{"formula": "SnS", "sg": "P63mc", "case": "at 1.5 GPa", "xc": "hybrid DFT (HSE06)", "theoretical band-gap energy [eV]": 0.9, "experiment": "SnS (alpha-SnS, orthorhombic Pnma) at ambient pressure: band gap 1.05 eV"}
{"formula": "orthorhombic Ti₃Ni₄Ge₄", "sg": "Immm", "xc": "SCAN+rVV10", "remark": "doubtful: the average over energy may be far from the value at the Fermi level itself, and can even change the other way", "density of states within about 0.4 eV of the Fermi energy [states/eV per atom]": 0.549}
{"formula": "tetragonal Hf₂VIn", "sg": "P4/mmm", "case": "+1% (001) biaxial strain", "xc": "DFT-PBEsol", "cell volume per atom [Å3/atom]": 19}
{"formula": "SrMgAg5", "sg": "I-4m2", "case": "+1% biaxial strain in the (001) plane", "xc": "DFT (r2SCAN)", "ε⊥ (normal to the (001) plane) [%]": -0.685}
{"formula": "rhombohedral CaGe₂P₂", "sg": "R3̄m", "case": "+0.8% (0001) biaxial strain", "xc": "PET-MAD-S 1.6 (machine-learned potential)", "strain energy per atom [meV per atom]": 1.089, "average in-plane stress (tensile positive) [GPa]": 1.002}
{"formula": "tetragonal Ti₄IrAl₅", "sg": "P4/mmm", "xc": "DFT-PBEsol", "ΔHf [eV atom⁻¹]": -0.5}
{"formula": "monoclinic strontium iron niobate", "sg": "C2/m", "case": "+2.4% strain applied along the [010] axis", "xc": "PBEsol+DMFT", "remark": "not the ground state", "largest long-lived d-shell local moment in the paramagnetic state [μB]": 4.683, "largest instantaneous d-shell moment m_inst [μB]": 4.713}
{"formula": "rhombohedral SbCr₂AlO₆", "sg": "R3", "xc": "HSEsol", "remark": "without LO-TO splitting", "ω_max(Γ) [cm⁻¹]": 715}
{"formula": "HgMgTe2", "sg": "R3m", "xc": "DFT (r2SCAN)", "cell volume per atom [Å3/atom]": 35}
{"formula": "tetragonal TaMnAl₂", "sg": "P4/mmm", "case": "in the unit cell of VMnAl₂", "xc": "DFT-PBEsol", "elastic stiffness constant C13 [GPa]": 187.7, "elastic stiffness constant C33 [GPa]": 176.9, "elastic stiffness constant C44 [GPa]": 159.6, "maximum spin magnetic moment on a single atom [μB]": 2.020, "isotropic Poisson ratio (VRH)": 0.324, "longitudinal acoustic velocity (polycrystalline average) [km s⁻¹]": 5.803}
{"formula": "YNi4B", "sg": "P6/mmm", "case": "at 10 GPa", "xc": "DFT-PBEsol", "density of states within about 0.4 eV of the Fermi energy [states/eV per atom]": 0.540}
{"formula": "orthorhombic CdPb₃SSe₃", "sg": "Imm2", "case": "Imm2 chemical order, 50% hetero-pairs", "xc": "SevenNet-l3i5 (machine-learned potential)", "maximum zone-centre phonon frequency ω_max of the modelled cell [cm⁻¹]": 185.5, "energy relative to the Amm2 ordering [meV per atom]": 6.577}
{"formula": "rhombohedral Ti₄Cr₃C₂N₅", "sg": "R3m", "xc": "SevenNet-0 (machine-learned potential)", "remark": "without LO-TO splitting", "ω_max(Γ) [cm⁻¹]": 634}
{"formula": "orthorhombic RuIrCo", "sg": "Pmm2", "xc": "DFT-PBEsol", "cell volume per atom [Å3/atom]": 13}
{"formula": "CO2", "sg": "P42/mnm", "xc": "r2SCAN+D3(BJ)", "Hill shear modulus [GPa]": 4.66, "Young's modulus (Voigt–Reuss–Hill average) [GPa]": 11.97, "energy relative to the Pnma phase [meV per atom]": -3.49, "isotropic Poisson ratio (VRH)": 0.283, "experiment": "CO2 (Pa-3): Poisson's ratio 0.26 (80 K); CO2 (solid, Pa-3): Young's modulus 13.12 GPa (80 K)"}
{"formula": "L21 Ni₂CuSn", "xc": "DFT (r2SCAN)", "a [Å]": 5.916, "ρ [g/cc]": 9.612, "average nearest-neighbour interatomic distance [Å]": 2.562, "experiment": "a = 5.932 Å (diffraction)"}
{"formula": "cubic Pb₂CrWO₆", "sg": "Fm3̄m", "case": "+1.6% uniaxial deformation along [110], cell otherwise fixed", "xc": "DFT-PBEsol", "density of states within about 0.2 eV of the Fermi energy [states/eV per atom]": 0.204, "DOS spin polarization near EF [%]": -93.31, "maximum spin magnetic moment on a single atom [μB]": 2.321, "strain energy per atom [meV per atom]": 2.265, "longitudinal stress in uniaxial tension (+) or compression (−) [GPa]": 4.254}
{"formula": "NbNiSi3", "sg": "Cmmm", "case": "+0.8% uniaxial strain along [001]", "xc": "HISS", "cell volume per atom [Å3/atom]": 14}
{"formula": "KAlTe2", "sg": "I4/mcm", "xc": "hybrid DFT (HSE06)", "cell volume per atom [Å3/atom]": 33}
{"formula": "rhombohedral HfZrAl₂N₄", "sg": "R3m", "xc": "DFT (r2SCAN)", "cell volume per atom [Å3/atom]": 10}
{"formula": "PtCo3Ni", "sg": "R3m", "case": "-0.75% uniaxial strain along [010]", "xc": "hybrid DFT (HSE06)", "net magnetization [μB per atom]": 1.4}
{"formula": "tetragonal CaBaTi₂O₆", "sg": "P4mm", "xc": "optB88-vdW", "hole eff. mass (directional harmonic avg.) [m_e]": 1.408}
{"formula": "orthorhombic C₃H₅N₃O₈", "sg": "Cmc2₁", "case": "-0.5% (001) biaxial strain", "xc": "rVV10", "theoretical minimum direct band gap [eV]": 3.463}
{"formula": "orthorhombic AuZn₃", "sg": "Pmm2", "xc": "DFT-PBEsol", "bulk modulus B0 [GPa]": 119}